At the LDA level, rock-salt LiCl (Fm-3m) (at 6 GPa) shows a theoretical band gap E$_{g}$ of 6.6 eV. As measured, LiCl (Fm-3m) at ambient pressure has a band gap of 9.5 eV (approximate, exciton absorption not clearly separated, optical absorption). According to PET-OMAD-S (machine-learned potential), Bi$_{2}$PbTe$_{4}$ (I-4m2) has a formation energy from the elements of -0.1 eV/atom. Experimentally, Bi2PbTe4 (R-3m) has a formation enthalpy of -150 kJ/mol, or -0.222 eV/atom. According to GGA-PBE, tetragonal TbNi9Si2 (No. 141) has a formation energy from the elements of -0.5 eV/atom. According to GGA-PBE, ScCu2InS4 (I-4) has a theoretical band gap E$_{g}$ of 1.2 eV. According to GGA-PBEsol, Co2Cu (P-3m1) (+3% biaxial strain in the (0001) plane) has a unit cell dimension a of 2.538 Å, a lattice parameter c of 6.002 Å, a ρ of 8.994 g/cm3, an average nearest-neighbor distance ⟨d$_{NN}$⟩ of 2.432 Å, a shortest Co–X distance (X in the first shell) of 2.383 Å and a longest Co–X distance (X = first-shell neighbor) of 2.538 Å. According to GGA-PBE, Zn$_{3}$Sc (P6$_{3}$/mmc) has an average DOS within approximately ±0.2 eV of the Fermi level of 0.475 states/eV per atom. According to GGA-PBE, ordered PbTi$_{0.5}$Hf$_{0.5}$O$_{3}$ (P4/mmm) has a softest optical mode frequency at q = 0 (negative if unstable) of -271.6 cm⁻¹. At the RPBE level, ReNb$_{3}$S$_{8}$ (P-6m2) (pressure: 1.5 GPa) shows a theoretical band gap E$_{g}$ of 0.0 eV. According to GGA-PBEsol, zinc-blende BP has an orientationally averaged electronic relative permittivity ε$_{r}$,∞ of 9.336, a polarization-averaged long-wavelength refractive index of 3.055 and an optical anisotropy Δn (n$_{e}$ − n$_{o}$) of 0.000. Measurements on it find an electronic permittivity of 8.2 (zinc-blende) and a refractive index of 3. According to PET-MAD-S 1.6 (machine-learned potential), Ag$_{2}$KPS$_{4}$ (I-42m) ((100) biaxial strain, ε = +3%) has an E$_{strained}$ − E$_{unstrained}$ of 5.488 meV atom⁻¹ and an average of the two in-plane principal stresses (tension taken as positive) of 1.219 GPa. At the EAM (force field) level, CuNi$_{2}$W (Fm-3m) shows a bulk modulus B$_{0}$ of 164 GPa. At the PW91 level, Cr$_{3}$P (I-42m) ((110) biaxial strain, ε = -2%) shows an average DOS within approximately ±0.4 eV of the Fermi level of 0.986 states/eV per atom. According to r²SCANh, BaSrTi2O6 (I4mm) has a theoretical minimum direct band gap of 3.069 eV. As measured, BaSrTi2O6 (alloy, Pm-3m) has a smallest direct gap of 3.96 eV (film, optical transmittance). According to GGA-PBE, PbBaCs$_{2}$I$_{6}$ (P4/mmm) has a formation energy from the elements of -1.5 eV/atom. At the GGA-PBEsol level, AlSb (remark: doubtful) shows a volume of 29 Å3/atom. As measured, it has a volume of 28.86 Å³/atom (diffraction). According to vdW-DF2, K2ZnF2Cl2 (I4/mmm) has a hole eff. mass (directional harmonic avg.) of 1.242 m0.